Calculations on Ag2BaSnSe4 in I222 with PBE yield a volumetric mass density of 5.56 g/cm³, a decomposition energy ΔE_d (compound minus competing phases) of -30 meV per atom and a cohesive energy per atom of 3.32 eV/atom. In the lab, it shows a density of 5.941 g/cm³ (orthorhombic, X-ray density).
With r2SCAN, we obtain for LuRh6SbAs3 in P-6m2 an average volume per atom of 16 Å³/atom.
With PBE, we obtain for SrHfO3 (strontium hafnium oxide) in Pnma a theoretical direct band gap of 4.22 eV. In experiments on SrHfO3 (Pnma), the band gap is 6.1 eV (film, spectroscopic ellipsometry).
With a Pourbaix diagram (r2SCAN+rVV10, with tabulated energies of ions and oxides), we obtain for TlAgHgTe2 (thallium silver mercury telluride) in I-4m2 a maximum percentage of non-O, non-H atoms lost to dissolution or gas evolution at pH 7 from −0.7 to 0.7 V of 60 %, a Pilling–Bedworth ratio for the O-containing solids formed at the material's least stable point from −0.7 to 0.7 V at pH 7 of 0.0 and a max. ΔG_pbx (pH 7, −0.7 to 0.7 V) of 0.39 eV/atom.
Calculations on orthorhombic BaF2 with r2SCAN yield a volumetric mass density of 5.43 g/cm³, a decomposition energy ΔE_d (compound minus competing phases) of 20 meV per atom and a cohesive energy per atom of 5.43 eV/atom. Experiment gives it a density of 5.409 g/cm³ (orthorhombic). Experiment gives BaF2 (Fm-3m) a cohesive energy of 5.297 eV per atom.
Calculations on LuAuTe2 in Pna21 with r2SCAN+rVV10 yield a formation energy from the elements of -1.0 eV/atom.
Calculations on Ca2Co15Ni2 intermetallic in R-3m with PBE yield a largest local moment of 1.72 μ_B, a saturation magnetization of 1.21 T, a magnitude of the spin polarization at the Fermi level of 69 % and an energy by which FM order is favored over the best competing order of 232 meV per magnetic atom.
With r2SCAN+rVV10, we obtain for Ag2CuSbS3 in Cc a net magnetic moment μ of 0.0 μ_B/atom.